Computed values

tetragonal BeHgS₂ (P4̄m2) by GLLB-SC => effective mass of electrons 0.21 m_0
tetragonal Li₄SeS (P4/mmm) by PBEsol => polycrystalline shear modulus in the Voigt-Reuss-Hill approximation 29.96 GPa, Young's modulus E in the Hill approximation 71.41 GPa, highest Gamma-point phonon wavenumber of the calculated cell 491.7 cm⁻¹, enthalpy of mixing ΔH_mix from the Fm3̄m end members Li₂S and Li₂Se 6.453 meV/atom, Hill-averaged Poisson ratio 0.192, longitudinal wave velocity of the polycrystalline aggregate 5.769 km s⁻¹
α-Ga, under uniaxial strain of +0.5% in the [100] direction by PBEsol => EPC constant λ 0.452, electronic mean free path at T = 300 K 12.39 nm [experiment: unstrained Ga (α, Cmce): electron–phonon coupling constant 0.4 (by McMillan's formula, from measured Tc with mu* = 0.13)]
tetragonal TaAgCuAl (P4mm) by r2SCAN => resistivity ρ at 300 K 11 μΩ·cm
trigonal MoAlN₂ (P3m1) by PBEsol => volume per atom 11 Å3/atom
MoSi2-type OsAl₂ by LDA => volume per atom 13 Å3/atom
hexagonal ZrB₂ (P6/mmm), at the lattice parameters of TiB₂ by PBEsol (remark: doubtful) => c-axis Drude plasma frequency 4.494 eV
tetragonal BeSO₄ (I4̄) by PBEsol => incompressibility 32 GPa
hexagonal CaCuN (P6₃/mmc) by PET-MAD-S 1.6 (machine-learned potential) => E_form -0.3 eV/atom
CaAl2Si2-type BaMg₂As₂ by PBEsol => incompressibility 49 GPa
tetragonal Ti₂HfCN₂ (I4/mmm) by r2SCAN => volume per atom 11 Å3/atom
cubic Li₃Sb, under uniaxial strain of -0.75% in the [111] direction by PBEsol+D3(BJ) => E(ε) − E(0) 0.351 meV/atom, σ (uniaxial, tension positive) -0.925 GPa
cubic CsIn (Fd3̄m) by PET-OMat-S (machine-learned potential) => E_form 0.0 eV/atom
trigonal AgCuAl₂ (P3m1) by PBEsol => resistivity ρ at 300 K 9 μΩ·cm
monoclinic SiO₂ (Cc), 6 GPa by PBEsol => volume per atom 13 Å3/atom [experiment: SiO2 (Cc) at ambient pressure: volume 14.65 Å³/atom (diffraction)]
trigonal SnSi₃ (P3m1), (0001)-plane biaxial strain: -2% by PBEsol => volume per atom 22 Å3/atom
tetragonal KAgCl₂ (P4/mmm) by r2SCAN (remark: doubtful: it includes the strain energy of another functional's geometry) => enthalpy of mixing ΔH_mix from the Fm3̄m end members AgCl and KCl 78.40 meV/atom
face-centered cubic Hf by PBE => DOS within ~0.2 eV of EF 1.495 states/eV per atom, mean carrier speed at the Fermi energy 4.436 10⁵ m/s, isotropically averaged Drude plasma energy 6.135 eV, ρ × λ (directional average) 6.365 10⁻¹⁶ Ω m²
chernovite-(Y) (YAsO₄) by PBEsol => cell length a 7.064 Å, c 6.298 Å, density ρ 4.815 g/cm3, mean NN distance 1.805 Å [experiment: a = 7.039, c = 6.272 Å (chernovite, single crystal), density 4.87 g/cm³ (chernovite)]
tetragonal TiWAl₂ (P4/mmm) by PET-MAD-S 1.6 (machine-learned potential) => c44 109.5 GPa, Hill-averaged Poisson ratio 0.298, longitudinal wave velocity of the polycrystalline aggregate 5.598 km s⁻¹, transverse acoustic velocity vT in polycrystalline form 3.001 km s⁻¹, θD^el 399.6 K
cubic Mg₂Si (Fm3̄m) by GW (G₀W₀@LDA) => calculated minimum vertical band gap 2.314 eV [experiment: smallest direct gap 2.27 eV (antifluorite, E0 transition at k = 0, tentative assignment, electroreflectance)]
trigonal MgBe₂N₂ (P3̄m1), 4.5 GPa by PBEsol => cell length a 2.918 Å, c 5.026 Å, density ρ 3.151 g/cm3, mean NN distance 1.838 Å, shortest Mg–X distance (X in the first shell) 2.184 Å, largest Mg–ligand distance in the first coordination shell 2.184 Å [experiment: MgBe2N2 (P-3m1) at ambient pressure: a = 2.955, c = 5.088 Å (diffraction)]
ScSe (Fm-3m), on the lattice of LaSe by r2SCAN+rVV10 => DOS within ~0.2 eV of EF 1.058 states/eV per atom, mean carrier speed at the Fermi energy 4.158 10⁵ m/s
TlInS₂-II by PBEsol => incompressibility 55 GPa